Simulation summary

According to rSCAN, Co10 Cu1 Ni1 [Cm, #8] has a theoretical band gap of 0.00 eV. At the HSE06 level, Al6 Mn1 Si2 [P$\bar{6}$2m, #189] shows a theoretical band gap of 0.00 eV. At the PBEsol level, a (010) film of Ta2NbAsP2 (about 15 Å thick ({10-10} on the underlying hexagonal axes)) shows a theoretical band gap of 0.00 eV. According to HISS, the (010) surface of K3Na2I5 [Immm] (13.7 Å film) has a theoretical band gap of 5.19 eV. According to M06-SX, chalcopyrite AIS has a theoretical band gap of 1.72 eV. Measurements on it find a band gap of 1.87 eV (chalcopyrite, direct). At the HSE12s level, Ga1 Rh3 [Pm$\bar{3}$m, #221] shows a theoretical band gap of 0.00 eV. At the HSE06 level, the (11-20) surface of BaCaS2 [P63/mmc] (6.2 Å film) shows a theoretical band gap of 2.68 eV. According to HSE06, BaZn2AsSb [P4/nmm] has a theoretical band gap of 0.00 eV. At the r2SCAN level, Mo2 Ru1 Ti2 [I4/mmm, #139] shows a theoretical band gap of 0.00 eV. According to HSE06, BaPbHgO2Br2 [Cm] has a theoretical band gap of 3.90 eV. According to SOGGA, Br1 N1 Zn2(100) [Pna2$_1$, #33] (9.3 Å thin film) has a theoretical band gap of 1.65 eV. In the lab, bulk Br1 N1 Zn2 (Pna21) shows a band gap of 3.28 eV. At the HSE06 level, Ag3 La4 Rh1 [Pmm2, #25] shows a theoretical band gap of 0.00 eV.